First-principles data

Experiment gives FK (Fm-3m) a C44 of 12.5 GPa (single crystal, 300 K). We ran GGA-PBE on carobbiite (FK) and found that its elastic modulus C33 is 58.9 GPa, its elastic modulus C44 is 13.6 GPa and its elastic modulus C66 is 13.6 GPa. As measured, B3NaO5 (P21/c) has a volume of 11.12 Å³/atom (diffraction). We ran r2SCAN+D4 on B3NaO5 [P21/c] and found that its mean atomic volume is 10.9 Å³ per atom. When CsF (Fm-3m) is measured, the band gap is 10.0 eV. When B1 CsF is calculated with PBE+D3, the computed bandgap is 5.40 eV. As measured, FHg (I4/mmm) has a formation enthalpy of -242 kJ/mol. When FHg [I4/mmm] is calculated with PBE0, the formation energy is -1.28 eV/atom. When LaNiO2 [P4/mmm] is calculated with vdW-DF2, the elastic modulus C33 is 225 GPa, the elastic modulus C44 is 29.9 GPa and the elastic modulus C66 is 72.9 GPa. In the lab, AgF (Fm-3m) shows a zone-centre LO phonon of 9.6 THz (NaCl structure). We ran SCAN on rock-salt AgF [Fm-3m] (remark: the same as its TO mode, since it is a metal in this method) and found that its wavenumber of the LO mode at the zone centre is 192 1/cm. Measurements on CuI (F-43m) find a volume of 29.08 Å³/atom (diffraction). When γ-CuI [F-43m] is calculated with LDA, the mean atomic volume is 25.2 Å³ per atom. As measured, Ni3B (Pnma) has a = 5.227, b = 6.613, c = 4.39 Å (powder XRD, on the paper's own axes). We ran GGA-PBEsol on Ni3B [Pnma] and found that its lattice parameter a is 5.133 Å, its b is 6.549 Å and its c-axis lattice parameter is 4.334 Å. Experiment gives HfMo2 (Fd-3m) a formation enthalpy of -19.2 kJ/mol (powder, high-temperature direct synthesis calorimetry). We ran r²SCAN on cubic Laves phase HfMo2 and found that its formation energy is -0.17 eV/atom. When Fe3Y (R-3m) is measured, the ordered moment is 1.77 μB (polycrystal, for Fe, 2 K, mean over Fe sites). We ran RPBE on Fe3Y [R-3m] and found that its Y spin moment is 0.38 μB and its Fe spin moment is 2.42 μB. Measurements on Rb2AgVS4 (Fddd) find a volume of 28.16 Å³/atom (diffraction). We ran BEEF-vdW on Rb2AgVS4 [Fddd] and found that its mean atomic volume is 30.4 Å³ per atom. Experimentally, FeTe2 (Pnnm) has a band gap of 0.92 eV (marcasite, polycrystal, thermal gap, from data above 600 K). We ran HSE06 on marcasite FeTe2 and found that its computed bandgap is 1.32 eV. Measurements on Cs4PbBr6 (R-3c) find a volume of 42.84 Å³/atom (diffraction). We ran GGA-PBE on zero-dimensional perovskite Cs4PbBr6 [R-3c] and found that its mean atomic volume is 45.6 Å³ per atom. Experimentally, Al3Li (Pm-3m) has a = 4.01 Å (δ' (L1_2), precipitate in Al-Li alloys). When L12 Al3Li is calculated with r2SCAN+rVV10, the lattice parameter a is 3.996 Å. Measurements on WTe2 (6-layer polytype, Pmn21) find a band gap of 0.03 eV (film, doped, 2 layers, 10 K, ARPES). When WTe2 [Pmn21] is calculated with HSEsol, the computed bandgap is 0.00 eV. Experiment gives Cd3Cs2Te4 (Ibam) a band gap of 2.45 eV (direct). We ran HSE06, corrected for spin-orbit coupling on Cd3Cs2Te4 [Ibam] and found that its computed lowest direct bandgap is 2.18 eV. We ran GGA-PBEsol on β-BeI2 and found that its computed bandgap is 3.95 eV. We ran AM05 on BiTeI [P3m1] (remark: it relaxed far from the starting structure) and found that its mean atomic volume is 57.2 Å³ per atom. As measured, FNa (Fm-3m) has a bulk modulus of 46.48 GPa (NaCl structure, ultrasonic). When rock-salt FNa (with r2SCAN cell and atomic positions) is calculated with AFQMC, under hydrostatic pressure (remark: in a supercell of 8 atoms, carried to the infinite crystal by the RPA), the bulk modulus is 57 GPa. Measurements on FRb (Fm-3m) find a volume of 22.43 Å³/atom (diffraction). When rock-salt FRb is calculated with MACE-MPA-0 (a learned potential that was trained on PBE), at its own relaxed structure and not DFT's, the mean atomic volume is 23.4 Å³ per atom. When InTaO4 (P2/c) is measured, the volume is 11.98 Å³/atom (diffraction). We ran PBE+D3 on wolframite InTaO4 [P2/c] and found that its mean atomic volume is 12.3 Å³ per atom. Experimentally, RbTi2(PO4)3 (R-3c) has a = 8.35, c = 23.43 Å (rhombohedral). We ran rev-vdW-DF2 on RbTi2(PO4)3 [R-3c] and found that its lattice parameter a is 8.357 Å and its c-axis lattice parameter is 23.774 Å. When L21 Co2GaV is calculated with MS2, the Co spin moment is 0.97 μB and the V spin moment is 0.19 μB. Measurements on Al2Cu (I4/mcm) find a shear modulus of 41.4 GPa (4.2 K, ultrasonic pulse-echo), a Young's modulus of 103 GPa and a Poisson's ratio of 0.34 (4.2 K, ultrasonic pulse-echo). We ran RPBE on khatyrkite (Al2Cu) and found that its effective isotropic shear modulus μ is 36.4 GPa, its Young's modulus (isotropic average) is 96.8 GPa, its orientation-averaged Poisson's ratio is 0.330, its elastic modulus C11 is 162 GPa, its elastic modulus C12 is 69.6 GPa and its elastic modulus C13 is 56.1 GPa.